DFT results

Calculations on Pd3Al7 (Im-3m) with r²SCAN yield a volumetric mass density of 5.092 g/cm3, an average nearest-neighbor distance of 2.554 Å, a lattice parameter a of 8.719 Å and a mean first-shell distance at the Al site of 2.648 Å.
Calculations on Ti4SiN3 (P63/mmc, hexagonal) with GGA-PBEsol yield a volumetric mass density of 5.074 g/cm3, an average nearest-neighbor distance of 2.150 Å, a lattice parameter a of 2.970 Å, a unit-cell parameter c of 22.42 Å and a mean bond length between the Si site and its 12 nearest neighbours of 2.810 Å.
Calculations on GdPd3B (Pm-3m, cubic) with GGA-PBEsol yield a volumetric mass density of 10.35 g/cm3, an average nearest-neighbor distance of 2.315 Å, a lattice parameter a of 4.276 Å and a mean bond length between the Pd site and its 2 nearest neighbours of 2.138 Å. When GdPd3B (Pm-3m) is measured, a = 4.146 Å (diffraction).
Calculations on CsCl-type TlY (Pm-3m, cubic) with GGA-PBEsol yield a volumetric mass density of 9.362 g/cm3, an average nearest-neighbor distance of 3.233 Å, a lattice parameter a of 3.733 Å and a mean bond length between the Tl site and its 8 nearest neighbours of 3.233 Å. In experiments on TlY (Pm-3m), a = 3.751 Å (diffraction).
With GGA-PBEsol, we obtain for In3NP2 (P3m1, trigonal) a volumetric mass density of 5.312 g/cm3, an average nearest-neighbor distance of 2.353 Å, a lattice parameter a of 3.942 Å, a unit-cell parameter c of 9.767 Å and a mean first-shell distance at the In site of 2.410 Å.
Calculations on beta-cesium lead triiodide with GGA-PBEsol yield a volumetric mass density of 5.076 g/cm3, an average nearest-neighbor distance of 3.305 Å, a lattice parameter a of 8.602 Å, a unit-cell parameter c of 6.374 Å and a shortest distance between lead and a neighbouring atom of 3.155 Å. Experiment gives it a = 8.827, c = 6.299 Å (β, tetragonal perovskite, high-temperature phase).
Calculations on ordered Ta0.5Nb0.5C (P-3m1, trigonal) with GGA-PBE yield a volumetric mass density of 11.00 g/cm3, an average nearest-neighbor distance of 2.237 Å, a lattice parameter a of 3.169 Å and a unit-cell parameter c of 15.52 Å.
With GGA-PBE, we obtain for Si4GeC3 (P-43m, cubic) (-3% biaxial strain in the (001) plane) a volumetric mass density of 3.713 g/cm3, an average nearest-neighbor distance of 1.976 Å, a shortest C–neighbor distance in the first coordination shell of 1.943 Å, a maximum first-shell bond length around carbon of 1.958 Å and a perpendicular strain ε_⊥ along the (001) normal of 2.119 %.
With GGA-PBEsol, we obtain for sederholmite (nickel selenide) a volumetric mass density of 7.752 g/cm3, an average nearest-neighbor distance of 2.464 Å, a lattice parameter a of 3.652 Å, a unit-cell parameter c of 5.107 Å and a mean bond length between the Ni site and its 6 nearest neighbours of 2.465 Å. When it is measured, the density is 7.2 g/cm³ (hexagonal, 298 K) and a = 3.661, c = 5.356 Å (NiAs type (β), 293 K, Ni-rich phase boundary, cooled from 550 °C, X-ray powder diffraction).
With GGA-PBEsol, we obtain for CsCl-type CsF (Pm-3m) a volumetric mass density of 5.448 g/cm3, an average nearest-neighbor distance of 3.110 Å, a lattice parameter a of 3.591 Å and a shortest distance between cesium and a neighbouring atom of 3.110 Å. In the lab, CsF (Fm-3m) shows a density of 4.65 g/cm³.
With GGA-PBEsol, we obtain for Zr2NS (R-3m) a volumetric mass density of 6.470 g/cm3, an average nearest-neighbor distance of 2.364 Å, a lattice parameter a of 3.386 Å, a unit-cell parameter c of 17.72 Å and a mean bond length between the S site and its 6 nearest neighbours of 2.666 Å.
Calculations on TiTa3 (R-3m, rhombohedral) with GGA-PBEsol yield a volumetric mass density of 14.13 g/cm3, an average nearest-neighbor distance of 2.820 Å, a lattice parameter a of 9.233 Å, a unit-cell parameter c of 2.820 Å and a mean bond length between the Ta site and its 8 nearest neighbours of 2.825 Å.
Calculations on Hf2ZrSe6 (Immm) with GGA-PBE yield a volumetric mass density of 7.238 g/cm3, an average nearest-neighbor distance of 2.793 Å, a lattice parameter a of 4.351 Å, a b-axis length of 6.624 Å, a unit-cell parameter c of 14.68 Å and a mean bond length between the Se site and its 4 nearest neighbours of 2.847 Å.
Calculations on Pb2SnTiO6 (Pmm2, orthorhombic) with GGA-PBE yield a volumetric mass density of 7.553 g/cm3, an average nearest-neighbor distance of 2.042 Å, a lattice parameter a of 3.875 Å, a b-axis length of 7.747 Å, a unit-cell parameter c of 4.959 Å and a mean bond length between the Sn site and its 5 nearest neighbours of 2.048 Å.
With r²SCAN, we obtain for BaSrTi2O6 (BST50) (Fm-3m, cubic) (-1% uniaxial strain along [110]) a volumetric mass density of 5.612 g/cm3, an average nearest-neighbor distance of 2.133 Å, a shortest O–neighbor distance in the first coordination shell of 1.971 Å, a maximum first-shell bond length around oxygen of 1.984 Å and a mean strain normal to the load axis of 0.231 %.
With GGA-PBE, we obtain for willemite-II Si3N4 (I-43d) (+3% uniaxial strain along [001]) a volumetric mass density of 3.379 g/cm3, an average nearest-neighbor distance of 1.758 Å, a shortest N–neighbor distance in the first coordination shell of 1.757 Å, a maximum first-shell bond length around nitrogen of 1.765 Å and a mean strain normal to the load axis of -1.024 %. In the lab, unstrained Si3N4 (hexagonal) shows a density of 3180 kg/m³.